Calculated properties

| Compound | Symmetry | Case | expt. | Method | Atomic volume [A^3/atom] |
|---|---|---|---|---|---|
| ScAu4 | C2/m | - | - | CHGNet 0.3.0 (machine-learned potential) | 18 |
| Zr3TiN4O2 | Cm | - | - | MACE-MPA-0 (machine-learned potential) | 13 |
| Cr2RhAu5 | I4/mmm | - | - | r²SCAN+rVV10 | 16 |
| δ′-niobium nitride | - | - | volume 10.55 Å³/atom (diffraction) | CHGNet 0.3.0 (machine-learned potential) | 11 |
| PdCuAsSe | P4/nmm | - | - | GGA-PBEsol | 22 |
| ordered MgCl1.5Br0.5 | Pmm2 | - | - | rVV10 | 27 |
| ordered Ba1.5Sr0.5SnS4 | C2 | - | - | BEEF-vdW | 31 |
| Cu7Si | Fm-3m | -1% uniaxial strain along [110] | - | GGA-PBEsol | 11 |
| La2Ru2Zn | Immm | - | - | MACE-MPA-0 (machine-learned potential) | 22 |
| Li2CaSe2 | P-3m1 | - | - | PET-OMat-S (machine-learned potential) | 21 |
| NbAl | P2_13 | - | - | WC | 17 |
| TiPtIn | P6_3/mmc | - | - | r²SCAN | 17 |